tetragonal Pd5Cu2In2 (space group P42/mnm, tetragonal); DFT (r2SCAN); magnetization M: 0.00 Bohr magnetons per atom
half-Heusler YNiBi; hybrid DFT (HSE06); calculated smallest direct band-gap energy Eg,dir: 1.19 eV
Cs6ZnTl6Ge6 (space group R-3), (01-12) surface; DFT (r2SCAN); surface energy per unit area: 0.17 J m⁻²
rhombohedral PbBiSe3 (space group R3m, rhombohedral); r2SCAN+rVV10; magnetization M: 0.00 Bohr magnetons per atom
cubic Cs6Rb2Pd (space group Fm-3m, cubic); r2SCAN+rVV10; spin polarization of the current (negative for minority spin): 0.00 %; vF (rms): 3.12 10⁵ m/s; smallest unscreened plasma frequency for any polarisation direction: 1.69 eV; electron mean free path–resistivity product λρ_0: 59.0 10⁻¹⁶ Ω m²; ρ × λ (best axis): 59.0 10⁻¹⁶ Ω m²; ρ0λ along the worst transport axis: 59.0 10⁻¹⁶ Ω m²
cubic molybdenum(VI) oxide (100) (space group I23, cubic); DFT (r2SCAN); surface energy per unit area: 0.35 J m⁻²
rhombohedral Ga3SiO6 (space group R-3, rhombohedral); DFT (r2SCAN); energy width of the hyperbolic regime: 0.41 eV; C*ab: 58; CIELAB lightness: 48; redness (a*): 37; yellowness (b*): 44; solar absorptance of a flat surface: 60 %
cubic RhPdAl2 (111) (space group Fm-3m, cubic); DFT (r2SCAN); WF: 4.58 eV
cubic TaRu3C (110) (space group Pm-3m, cubic); r2SCAN+rVV10; WF: 4.40 eV
rhombohedral AgScSe2 (space group R3m, rhombohedral), temperature: 300, bands: hse06, carriers: holes, doping: 19; AMSET without the carriers' screening of phonons (r2SCAN's bands fitted to HSE06's, with spin-orbit coupling); AMSET-predicted Seebeck coefficient α at nh = 10¹⁹ cm⁻³ and T = 300 K: 172 μV/K; maximum p-type power factor at 300 K from AMSET: 2.6 μW/(cm K²); doping-optimised p-type AMSET power factor along the most favourable axis at 300 K: 3.2 μW/(cm K²); ratio of the maximum p-type power factor along the best axis to the worst-axis power factor at the same carrier concentration (AMSET, 300 K): 2.1; maximum p-type thermoelectric figure of merit at 300 K (assumed κL): 0.07
ScTiSbO6 (space group P312); DFT (r2SCAN); rigidity modulus: 90 GPa; E-modulus: 231 GPa
BaMg(TeO3)2 (space group Pnma); DFT (r2SCAN); rigidity modulus: 18 GPa; E-modulus: 44 GPa
1T-silicon ditelluride (space group P-3m1, trigonal); r2SCAN, for the best-conducting or the mean polarisation (remark: above a zero of ε1 at 1.17 eV that is too damped to count); energy of the first plasmon for the polarisation of highest conductivity or averaged over polarisations: 17.66 eV
rhombohedral BaW6Br11Cl3 (space group R3, rhombohedral); DFT (r2SCAN); bulk modulus: 8 GPa
monoclinic WO2 (space group P21/c); r2SCAN+U; crystallographic density Dx: 10.46 g/cm3; ΔE vs. competing phases: 54 meV atom⁻¹; vs observed: density = 11 g/cm³
cubic Li2CuAs (space group F-43m, cubic); DFT (r2SCAN); enthalpy of formation: -0.54 eV atom⁻¹
orthorhombic Ca2TaNbO4F2 (space group Pbcm, orthorhombic); Boltzmann equation in r2SCAN; wave-like tunneling fraction of the lattice thermal conductivity at 300 K from the Boltzmann transport equation with r2SCAN: 3.59 %; κL,max/κL,min (r2SCAN, 300 K): 5; κ_lat along the lowest-conductivity axis (T = 300 K, r²SCAN): 3.81 W m-1 K-1; r2SCAN average phonon linewidth-to-frequency ratio at 300 K: 0.9 %; average κL at 300 K (BTE, r2SCAN): 12.96 W m-1 K-1
trigonal LiSc2O3 (space group P-3m1, trigonal); linear response in PBEsol; electron-phonon mass enhancement parameter λ: 1.01
rock-salt ScBi (space group Fm-3m); DFT-PBEsol; phonon contribution to the resistivity at T = 300 K along the best-conducting axis, including spin-orbit effects: 22.40 μΩ-cm; ρ_max/ρ_min over crystal directions (SOC included): 1.00; phonon-limited resistivity at 77 K from the Ziman formula, including spin-orbit coupling: 3.63 μΩ-cm; temperature coefficient of resistivity (TCR) due to electron-phonon scattering at 300 K, including spin-orbit interaction: 0.361 % per K; Drude relaxation time at 300 K with spin-orbit coupling: 27.8 fs; plasma frequency (PBEsol+SOC): 2.80 eV
tetragonal ZnSb2 (space group P41212, tetragonal), temperature: 900, bands: hse06, carriers: electrons, doping: 19; AMSET without the carriers' screening of phonons (r2SCAN's bands fitted to HSE06's, with spin-orbit coupling); inverse electron lifetime due to polar phonons in the impurity-free crystal at 900 K: 20.6 per ps; n-type Seebeck coefficient S (10¹⁹ cm⁻³, 900 K, AMSET): -517 μV/K
cubic Cu2Ag6Zn3Si2 (space group I-43m, cubic); DFT (r2SCAN); calculated energy band gap: 0.00 eV
SrWON2 (space group Amm2); rev-vdW-DF2; crystallographic density Dx: 8.00 g/cm3; ΔE vs. competing phases: 61 meV atom⁻¹
VWO4 (space group P-1), gap: HSE06, wavelength: 633, thickness: 200; r2SCAN+U with independent particles and HSE06's gap, at long wavelengths; index of refraction n(λ → ∞) at the independent-particle level: 2.60; static birefringence Δn (IPA): 0.226
hexagonal PdTl (space group P63/mmc, hexagonal); DFT (r2SCAN); calculated energy band gap: 0.00 eV
LiPd4O5 (space group Pmmm); DFT (r2SCAN); enthalpy of formation: -0.85 eV atom⁻¹
orthorhombic yttrium disilicide (space group Cmmm, orthorhombic); DFT (r2SCAN); cell volume per atom: 19.3 Å^3/atom; vs observed: YSi2 (P6/mmm): volume = 17.53 Å³/atom (diffraction)
orthorhombic ReRuOsB6 (space group Ama2, orthorhombic); DFT (r2SCAN); crystallographic density Dx: 11.17 g/cm3; ΔE vs. competing phases: 5 meV atom⁻¹; atomization energy per atom: 6.92 eV atom⁻¹; D(EF): 0.19 per eV per atom
CsCl-type PdIn; r2SCAN, from the optical spectrum; plasma frequency of the conduction electrons: 8.00 eV
PbSbSeSF (space group C2/m); HSE06+D3; calculated smallest direct band-gap energy Eg,dir: 1.45 eV; calculated electronic band gap Eg with SOC included: 1.24 eV; crystallographic density Dx: 6.67 g/cm3; ΔE vs. competing phases: 32 meV atom⁻¹
tetragonal CoSnTa2O8 (space group P-421m, tetragonal); derived from displacements and Berry phases for the dielectric response (r2SCAN+U); frequency of the softest polar mode: 47 cm-1
MgAl2O4 (space group Imma); DFT (r2SCAN); calculated smallest direct band-gap energy Eg,dir: 5.65 eV
BaTaNbO6 (space group P3); DD-r2SCANH with spin-orbit coupling; minimum direct energy gap less the fundamental gap with the dielectric-dependent hybrid DD-r²SCANH: 0.04 eV